Simulation summary

Al2H2Sr (space group P-3m1) by r2SCAN meta-GGA -> crystal density 2.83 g/cm^3, ΔE vs. competing phases 30 meV per atom, E_coh per atom 3.10 eV atom⁻¹, DOS at E_F 0.05 per eV per atom
CTeZr2 (space group P6_3/mmc) by phonons alone in PBEsol, at 300 K -> electronic mean free path ℓ at T = 300 K 19.1 nm
LuOPZn (space group R-3m) by r2SCAN meta-GGA -> crystal density 7.58 g/cm^3, ΔE vs. competing phases -6 meV per atom, E_coh per atom 5.04 eV atom⁻¹
Li2Se (space group Pnma) by r2SCAN meta-GGA -> E_form -1.38 eV atom⁻¹; vs observed: Li2Se (Fm-3m): formation enthalpy = -434.1 kJ/mol, or -1.4997 eV/atom (298.15 K)
Th3CoBe3Si2 (space group P-62m) by the learned potential PET-OMATPES, at its own relaxed structure and not DFT's -> mean atomic volume of the MLFF-optimized structure 18.93 Å³/atom, MLIP formation energy (MLIP-relaxed structures) -0.280 eV atom⁻¹, formation energy with respect to competing phases, with relaxations and energies from the same ML interatomic potential 245 meV per atom
KCu4Te5 (space group Immm) by r2SCAN meta-GGA -> calculated E_g 0.00 eV
Cs3Ta(O2)4 (space group I-42m) by r2SCAN meta-GGA -> crystal density 5.13 g/cm^3, ΔE vs. competing phases 94 meV per atom, E_coh per atom 4.30 eV atom⁻¹
Cs6Pb8Tl (space group R-3) by r2SCAN+rVV10 -> current spin polarization (I_maj − I_min)/(I_maj + I_min) 0.0 %, rms group velocity of electrons at the Fermi energy 9.18 10⁵ m/s, lowest plasma frequency ω_p along any direction 0.22 eV, ρλ product 99.3 10⁻¹⁶ Ω m², ρ_0λ along the optimal transport axis 33.4 10⁻¹⁶ Ω m², plasma frequency along the direction where it is highest 3.75 eV
Br3Rb (space group R-3m) by DD-r2SCANH with spin-orbit coupling -> E_g^dir − E_g (DD-r2SCANH) 0.29 eV
As2K2Pt (space group Cmcm), temperature: 300 by Boltzmann equation in PET-OMAD, on a structure that the potential relaxed and DFT didn't -> mean lattice thermal conductivity κ_L at 300 K (BTE, machine learning potential) 0.64 W/(m K), maximum directional lattice thermal conductivity κ_lat at T = 300 K (BTE with MLIP force constants) 0.89 W/(m K), smallest principal value of the MLIP-based BTE lattice thermal conductivity tensor at 300 K 0.52 W/(m K), κ_ph anisotropy ratio (max/min, 300 K, MLFF + BTE) 1.71, mean lattice contribution to the thermal conductivity at 300 K with all elements monoisotopic (Boltzmann equation, machine-learnt potential) 0.64 W/(m K), MLIP-predicted mean relative line width of the phonon modes at 300 K from the Peierls-Boltzmann equation 5.7 %
Al7Au8InNa2 (space group C2) by r2SCAN meta-GGA -> cell volume per atom 21.1 Å³/atom
CaN2Ti (space group I-42d) by r2SCAN meta-GGA -> cell volume per atom 14.3 Å³/atom; vs observed: CaN2Ti (Pmmn): volume = 13.41 Å³/atom (293 K, diffraction)